CeNiAl₄ in Cmcm was studied in PBEsol, where its cell volume per atom equals 17.2 Å^3/atom. Experimentally, CeNiAl4 (Cmcm) has a volume of 18.17 Å³/atom (diffraction).
A sheet of InSb2Se in R3m (1 layer) was studied in HSE06+D3(BJ) (remark: doubtful), where its electron work function equals 5.50 eV.